First-principles data

According to r²SCAN+rVV10, neutral manganese on the palladium site (site 2 of 4) in Ga₂MnPd₉ (P4/mmm) (supercell size: 48 atoms, reference: pure elements) (remark: not the ground state; doubtful: it includes the strain energy of another functional's geometry) has a defect formation enthalpy ΔHf of -0.89 eV.

When undoped AgAlS2 (I-42d) is measured, the band gap is 3.13 eV (single crystal, room-temperature gap). At the LDA level, copper incorporated on the silver sublattice in AgAlS₂ (R3̄m) (with 7.69% copper) shows a calculated largest spacing between adjacent energy levels near the Fermi level of 1.600 eV and a calculated energy gap between occupied and unoccupied states of 1.600 eV.

At the MACE-MPA-0 (machine-learned potential) level, Ca2Ir2GaSi (P4mm) shows an elastic tensor component C44 of 31.24 GPa, a νH of 0.275, a longitudinal acoustic velocity (polycrystalline average) of 4.091 km/s, a transverse wave speed cT in a polycrystalline solid of 2.278 km/s and a Debye characteristic temperature from elastic data of 275.8 K.

At the PBEsol level, the As₄Ga₄InN(112̄0) surface (R3m) (d_slab = 3.9 Å) shows an ionization energy of 5.36 eV.

At the HSE06+D3(BJ) level, a free-standing 2D crystal of F₂O₂U (R3̄m) (1-layer) (remark: doubtful) shows a me* of 5.13 m_0.

According to r²SCAN, Ag₂CdSc₄Zn (C2/m) has a heat of formation of -0.32 eV/atom.

According to r²SCAN, the antifluorite CMg₂(110) surface (d_slab = 3.8 Å) has a mean nearest-neighbour (NN) spacing of 2.215 Å, a film thickness measured between the outermost atomic centers of 1.895 Å and a minimum interatomic distance of 2.215 Å.

At the MS-PBEl level, the SbScY(100) surface (P4/nmm) (d_slab = 8.6 Å) shows a DOS near EF (about ±0.2 eV) of 1.144 states/eV per atom.

At the HSE06 level, the SiW(110) surface (P4/nmm) (d_slab = 11.2 Å) shows a calculated Eg of 0.00 eV.

According to optB86b-vdW, NiAgIn2 (Imm2) (remark: doubtful: it includes the strain energy of another functional's geometry) has a heat of formation of -0.04 eV/atom.

According to mBEEF, Ag5Cu3 (Pmm2) (remark: doubtful: it includes the strain energy of another functional's geometry) has a heat of formation of 0.07 eV/atom.

At the r²SCAN+D3(BJ)-ATM level, BrF₂HgRb (P2₁/m) shows a me* of 0.60 m_0.

According to HSE06, the (010) surface of Pd2PtGe2 (Cmc21) (13.6 Å film) (remark: doubtful: it includes the strain energy of another functional's geometry) has an E_surf of 1.03 J m-2.

At the r²SCAN level, neutral platinum on the indium site in AuInPtSr (R3m) (calculated in a cell of 32 atoms) shows a DOS near EF (about ±0.4 eV) of 0.370 states/eV per atom.

At the PBEsol level, Al₄As₂InSb₃ (Cm) shows a heat of formation of -0.20 eV/atom.

At the HSE06 level, Cu₄InPb₅Ti₆ (Amm2) shows a calculated Eg of 0.00 eV.

According to r²SCAN, Hf4CoAg (P4/mmm) (remark: doubtful) has an elastic tensor component C44 of 77.22 GPa, a νH of 0.286, a longitudinal acoustic velocity (polycrystalline average) of 4.030 km/s, a transverse wave speed cT in a polycrystalline solid of 2.205 km/s and a Debye characteristic temperature from elastic data of 273.7 K.

According to PBEsol, the (100) surface of ScMnSi (P4/nmm) (5.6 Å film) has a mean nearest-neighbour (NN) spacing of 2.473 Å, a film thickness measured between the outermost atomic centers of 3.618 Å and a minimum interatomic distance of 2.351 Å.

According to r²SCAN, the CuInNi₂(100) surface (I4/mmm) (d_slab = 7.7 Å) has a mean nearest-neighbour (NN) spacing of 2.506 Å, a film thickness measured between the outermost atomic centers of 6.276 Å and a minimum interatomic distance of 2.455 Å.

At the HSE06 level, zirconium incorporated on the yttrium sublattice (next to 12 Si) in RhSi₃Y₂ (P6₃/mmc) (1/8 substitution) shows a DOS near EF (about ±0.4 eV) of 0.234 states/eV per atom.

According to PBEsol, a neutral Au-on-Ge antisite (next to 4 Au and 4 Zr) in ZrAuGe2 (C2/m) (32-atom cell) has a DOS near EF (about ±0.4 eV) of 0.428 states/eV per atom.

According to r²SCAN, the Cu₂NiPd₃(110) surface (P4/mmm) (d_slab = 8.3 Å) has a vacuum work function of 4.91 eV.

At the HSE06 level, HfNb₂Sb (Cmcm) shows a DOS near EF (about ±0.4 eV) of 0.498 states/eV per atom.

According to MS0, the neutral lanthanum self-interstitial in LaN₂ (I4/mmm) (calculated in a cell of 24 atoms) has a DOS near EF (about ±0.4 eV) of 0.442 states/eV per atom.